Simulation summary

PET-MAD-S 1.6 (machine-learned potential) predicts that CN3Nb2V2 in Cm has an enthalpy of formation of -1.1 eV/atom. Measurements on BN (P-6m2) find an optical gap of 6.1 eV (film, 1 layer, 10 K, deep-UV reflectance and photoluminescence). PBE0@PBE gives a sheet of boron nitride (BN) in P-6m2 (5L) a computed electronic band gap of 6.4 eV. PET-OMat-S (machine-learned potential) predicts that a neutral Y vacancy in D019 yttrium trialuminide in P63/mmc (Al-rich case, periodic cell with 24 atoms) has an E_f of 1.2 eV. GGA-PBEsol gives a (1 0 1)-oriented surface of bismuth oxytelluride (Bi2O2Te) in I4/mmm (7.6 Å thick film) a conduction band minimum below the vacuum level of 3.2 eV. SevenNet-l3i5+D3(BJ) (machine-learned potential) predicts that neutral interstitial Bi in lanthanum scandium bismuth oxide LaSc2BiO6 in R3 (relative to the pure elements, supercell of 30 atoms) has an E_f of 5.5 eV. DFT-LDA predicts that the lithium copper hafnium selenide LiCuHf2Se5 in Cmcm (remark: doubtful: it includes the strain energy of another functional's geometry) has an enthalpy of formation of -1.1 eV/atom. PET-MAD-S 1.6 (machine-learned potential) gives AsBeK4P in R3m a wavenumber of the lowest-lying optical phonon at the Brillouin zone centre (negative if imaginary) of 48.79 cm⁻¹. optB88-vdW gives a sheet of indium gallium selenide InGaSe2 in R3m (2L) a hole effective mass m_h* harmonically averaged over directions of 1.821 m0.